{"compound": "monoclinic Ge3STe2", "space_group": "Cm, #8", "method": "GGA-PBEsol", "θ_D from the mean sound velocity [K]": 258.3, "m_h* (harmonic average over directions) [mₑ]": 0.080}
{"compound": "tetragonal Al2BiSb", "space_group": "P-4m2, #115", "method": "r²SCAN", "E_form [eV per atom]": -0.13}
{"compound": "tetragonal In4Mn3PdY2", "space_group": "P-4m2, #115", "method": "HSE06", "magnetic moment [μB per atom]": 1.28}
{"compound": "monoclinic Au2CuNi3Sn2", "space_group": "Pm, #6", "method": "vdW-DF-cx", "DOS near E_F (about ±0.2 eV) [states/eV per atom]": 0.553}
{"compound": "orthorhombic Al2AsGa3NP3", "space_group": "C2221, #20", "system": "+1% biaxial strain in the (001) plane", "method": "PET-MAD-S 1.6 (machine-learned potential)", "E_strain [meV/atom]": 1.733, "average of the two in-plane principal stresses (tension taken as positive) [GPa]": 1.469}
{"compound": "rhombohedral CaSSeSr", "space_group": "R3m, #160", "method": "B1WC", "V/N [Å³ per atom]": 26.0}
{"compound": "trigonal Mg6S2SeTe3", "space_group": "P3m1, #156", "method": "PET-OMat-S (machine-learned potential)", "lowest q = 0 optical phonon frequency ν_opt (minus sign if imaginary) [cm⁻¹]": 23.06}
{"compound": "Ba3Ga4Si2", "space_group": "C2/m", "method": "r²SCAN-L", "remark": "doubtful: it includes the strain energy of another functional's geometry", "E_form [eV per atom]": -0.56}
{"compound": "cubic NiTa", "space_group": "Pm-3m, #221", "method": "GGA-PBEsol", "remark": "doubtful", "mean Fermi speed [10⁵ m/s]": 3.476}
{"compound": "trigonal NbTa5", "space_group": "P-3m1, #164", "system": "+1.5% uniaxial strain along [0001]", "method": "SevenNet-l3i5 (machine-learned potential)", "E_strain [meV/atom]": 0.509, "uniaxial stress σ (positive in tension) [GPa]": 0.632}
{"compound": "trigonal HgMg5S4Se2", "space_group": "P3m1, #156", "system": "-3% biaxial strain in the (11-20) plane", "method": "MACE-MPA-0 (machine-learned potential)", "V/N [Å³ per atom]": 24.5}
{"compound": "monoclinic Re2S3Se3Ta", "space_group": "Cm, #8", "method": "rev-vdW-DF2", "E_form [eV per atom]": -0.65}
{"compound": "orthorhombic AuLaO2", "space_group": "Pnnm, #58", "system": "+1% biaxial strain in the (010) plane", "method": "MN12-SX", "calculated energy band gap [eV]": 3.52}
{"compound": "tetragonal MnMo5Pt4", "space_group": "P4/mmm, #123", "method": "LDA", "remark": "doubtful: it includes the strain energy of another functional's geometry", "E_form [eV per atom]": -0.23}
{"compound": "cubic Ag3S4TlZr", "space_group": "P-43m, #215", "method": "GGA-PBEsol", "V/N [Å³ per atom]": 26.0}
{"compound": "orthorhombic BaCaO6Ti2", "space_group": "Pmm2, #25", "system": "on the lattice of BaSrTi2O6", "method": "HSE06", "calculated minimum direct band gap [eV]": 3.994}
{"compound": "trigonal CsInMo2O8", "space_group": "P-3m1, #164", "method": "r²SCAN", "E_form [eV per atom]": -2.19}
{"compound": "cotunnite HfO2", "space_group": "Pnma", "system": "+3% biaxial strain in the (001) plane", "method": "r²SCAN", "maximum distance from Hf to its first-shell neighbors [Å]": 2.564, "(001) out-of-plane strain [%]": -2.490}
{"compound": "triclinic Co2PdSe4", "space_group": "P1, #1", "system": "P1 order", "method": "GGA-PBEsol", "E_form [eV per atom]": -0.31}
{"compound": "GeZrO3", "space_group": "R3m", "method": "r²SCAN", "remark": "doubtful: two programs disagree under PBEsol", "V/N [Å³ per atom]": 14.4}
{"compound": "trigonal Pb3STe2", "space_group": "P-3m1, #164", "method": "RPA@r²SCAN", "E_form [eV per atom]": -0.52}
{"compound": "orthorhombic CoSiZr", "space_group": "Pnma, #62", "method": "LDA", "DOS near E_F (about ±0.4 eV) [states/eV per atom]": 0.716}
{"compound": "BaS", "space_group": "P63mc", "method": "PET-OMat-S (machine-learned potential)", "V/N [Å³ per atom]": 39.9, "observed": "BaS (Fm-3m): volume = 32.58 Å³/atom (diffraction)"}
{"compound": "Hf8NiCo3", "space_group": "P4/mmm", "system": "+2.25% biaxial strain in the (001) plane", "method": "r²SCAN", "remark": "doubtful: two programs disagree under PBEsol", "magnetic moment [μB per atom]": 0.23}